Simulation summary

| crystal | symmetry | system | method | remark | result | experimental value |
|---|---|---|---|---|---|---|
| Fe13Co3 | P4/mmm, tetragonal | (110) facet | r²SCAN | - | r2SCAN-calculated oxygen adsorption energy ΔE_O -1.18 eV | - |
| Nd4Ni3Ga | Pmm2, orthorhombic | - | r²SCAN | 4f moments left out | magnetic moment 0.00 μB/atom | - |
| Cd5TeSe4 | P3m1 | - | r2SCAN+rVV10 | - | calculated energy gap 0.43 eV | CdSe0.8Te0.2 (alloy, P63mc): band gap = 1.56 eV (film, optical absorption) |
| WSe7F48 | R-3, rhombohedral | - | HSE06+D3 | - | calculated density 3.32 g/cm^3; E_hull (compound itself excluded from the hull) 1 meV atom⁻¹ | - |
| CdMoTeO6 (cadmium telluromolybdate) | P-421m, tetragonal | - | r2SCAN+U+rVV10 | - | V/N 13.8 Å³ per atom | volume = 14.05 Å³/atom (diffraction) |
| GeSiSe3 | C2/m | - | HSE06 | - | calculated minimum direct band gap 1.45 eV; calculated band-gap energy (incl. SOC) 1.41 eV | - |
| La8InAl7O24 | R-3, rhombohedral | NSP calculation | r2SCANh | - | V/N 11.2 Å³ per atom | - |
| Mn3Co4Ga | R-3m | (11-20) surface, slab: large | r²SCAN | - | r2SCAN-calculated carbon adsorption energy ΔE_C 1.456 eV; ΔE_ads(CH3) at the r²SCAN level 0.09 eV; difference in adsorption energy (C minus CH3) at the r2SCAN level 1.36 eV | - |
| BiCd4O(BO3)3 | Cm, monoclinic | - | r2SCAN+rVV10 | - | magnetic moment 0.00 μB/atom | - |
| Al2SnI8 | C2/m, monoclinic | - | r2SCAN+rVV10 | - | formation enthalpy -0.68 eV/atom | - |
| W2CoB2 | Immm, orthorhombic | (112) facet | RPBE | - | RPBE ΔE_ads(*H) -0.62 eV | - |
| IrSi7O16 | C2, monoclinic | - | r2SCAN, with HSE06's ε∞ | - | highest zone-centre phonon wavenumber with the longitudinal-optical (LO) correction 1250 cm⁻¹ | - |
| MoIn3Al8Sb12 | P1, triclinic | (11-1) facet | r²SCAN | - | specific surface energy 0.61 J/m2 | - |
| Ac5SnTe4 | I4/m, tetragonal | - | r²SCAN | - | G-modulus 25 GPa; Young's modulus E 65 GPa | - |
| GdY3Te4I4 | Cmm2, orthorhombic | - | r²SCAN | the magnetic order is undecided | magnetic moment 0.58 μB/atom | - |
| Zn5TeS4 | I-4m2, tetragonal | - | G0W0 with spin-orbit coupling | - | calculated energy gap 2.41 eV | - |
| beta-bismuth tetratitanate | - | start: r²SCAN | G0W0 from r2SCAN | - | minimum direct G0W0 band gap (r2SCAN starting point) 4.27 eV; energy difference between the lowest direct and fundamental quasiparticle gaps (G₀W₀, r²SCAN starting point) 0.43 eV | - |
| AuSn2 | Pbca, orthorhombic | - | r2SCAN+rVV10 | - | bulk modulus B 74 GPa | - |
| Ta2Nb3Mo2 | R-3m, rhombohedral | - | r²SCAN | - | bulk modulus B 207 GPa | - |
| Sr2HgSe3 | Cc, monoclinic | - | r2SCAN+rVV10 | - | V/N 28.8 Å³ per atom | - |
| GaS (gallium(II) sulfide) | R3m, rhombohedral | - | HSE06+D3 | - | formation enthalpy -0.77 eV/atom | GaS (P63/mmc): formation enthalpy = -46.4 kcal/mol (298 K, combustion calorimetry) |
| CdIn5O8 | F-43m, cubic | - | r²SCAN | - | formation enthalpy -1.69 eV/atom | - |
| GeAsSe | Pnna, orthorhombic | - | the RPA on parting layers (on PBEsol's orbitals, with r2SCAN+D4's spacing and relaxation) | - | exfoliation energy per unit area at the RPA level 17.6 meV Å⁻² | - |
| CsYHgSe3 | Cmcm, orthorhombic | - | HSE06+D3 | - | calculated energy gap 2.41 eV | band gap = 2.54 eV (single crystal, (001) face, single-crystal optical absorption) |